DFT results

r2SCAN predicts that AuVO₄ (space group Imma) has a largest atomic moment of 0.32 μB, a magnetisation of 0.14 T and a lead of parallel spins over the best other order of 248 meV per magnetic atom.

r2SCAN+rVV10 gives MnO₂ (manganese(IV) oxide) (space group Pnma) a largest atomic moment of 2.45 μB, a magnetisation of 0.00 T and a lead of parallel spins over the best other order of -54 meV per magnetic atom. Experiment gives MnO2 (P42/mnm) an ordered moment of 2.34 μB (for Mn).

r2SCAN gives CaRuO₄ (space group Pbcn) a largest atomic moment of 0.84 μB, a magnetisation of 0.00 T and a lead of parallel spins over the best other order of -18 meV per magnetic atom.

HSEsol predicts that AgTi₃Se₆ (space group P3̄1m) (remark: the magnetic order is undecided) has a largest atomic moment of 0.13 μB, a magnetisation of 0.00 T and a lead of parallel spins over the best other order of -1 meV per magnetic atom.

r2SCAN gives FeAl31O48 (space group P1) (remark: the magnetic order is undecided) a largest atomic moment of 3.87 μB, a magnetisation of 0.09 T and a lead of parallel spins over the best other order of 0.0 meV per magnetic atom.

r2SCAN predicts that BaMn₂P₂ (space group I4/mmm) has a largest atomic moment of 3.71 μB and a magnetisation of 0.00 T. Measurements on BaMn2P2 (I4/mmm) find an ordered moment of 4.2 μB (ThCr2Si2-type tetragonal, powder, for Mn, neutron diffraction).

r2SCAN gives Co₂GaGe (space group P2₁) a largest atomic moment of 0.74 μB, a magnetisation of 0.28 T, a size of the spin polarisation at Fermi level of 48 % and a lead of parallel spins over the best other order of 24 meV per magnetic atom.

r2SCAN gives Ga₁₄RhSiN₁₆ (space group Cm) a largest atomic moment of 1.57 μB, a magnetisation of 0.00 T and a lead of parallel spins over the best other order of -3 meV per magnetic atom.

r2SCAN+U gives Cs₃MoO₅ (space group Ibam) (remark: the magnetic order is undecided) a largest atomic moment of 0.93 μB and a magnetisation of 0.06 T.

r2SCAN predicts that NaCu₃Ti₄O₁₂ (space group Cmmm) has a largest atomic moment of 0.66 μB, a magnetisation of 0.00 T, a size of the spin polarisation at Fermi level of 0.00 % and a lead of parallel spins over the best other order of -10 meV per magnetic atom.

r2SCAN+U predicts that Be₂NiMnAl₂O₈ (space group P2₁/c) (remark: the magnetic order is undecided) has a largest atomic moment of 2.64 μB, a magnetisation of 0.10 T and a lead of parallel spins over the best other order of -7.5 meV per magnetic atom.

r2SCAN predicts that CoNiGeAs (space group Pmn2₁) has a largest atomic moment of 0.55 μB, a magnetisation of 0.14 T, a size of the spin polarisation at Fermi level of 33 % and a lead of parallel spins over the best other order of 13 meV per magnetic atom.

r2SCAN predicts that Gd₃TiO₆ (space group Ia3̄) (remark: the magnetic order is undecided) has a largest atomic moment of 6.85 μB, a magnetisation of 0.48 T and a lead of parallel spins over the best other order of -7 meV per magnetic atom.

r2SCAN+rVV10 gives TiNb8Ga8Sb7 (space group P4mm) (remark: the magnetic order is undecided) a largest atomic moment of 0.52 μB, a magnetisation of 0.00 T, a size of the spin polarisation at Fermi level of 0.00 % and a lead of parallel spins over the best other order of -3 meV per magnetic atom.

r2SCAN+rVV10 predicts that Ba₃NiAs₂Cl₄ (space group P2₁/m) (remark: the magnetic order is undecided) has a largest atomic moment of 0.22 μB, a magnetisation of 0.02 T, a size of the spin polarisation at Fermi level of 38 % and a lead of parallel spins over the best other order of -1 meV per magnetic atom.

r2SCAN+U+rVV10 predicts that Ag14Co17Mn4O42 (space group P3) (remark: the magnetic order is undecided) has a largest atomic moment of 2.64 μB, a magnetisation of 0.18 T and a lead of parallel spins over the best other order of -5 meV per magnetic atom.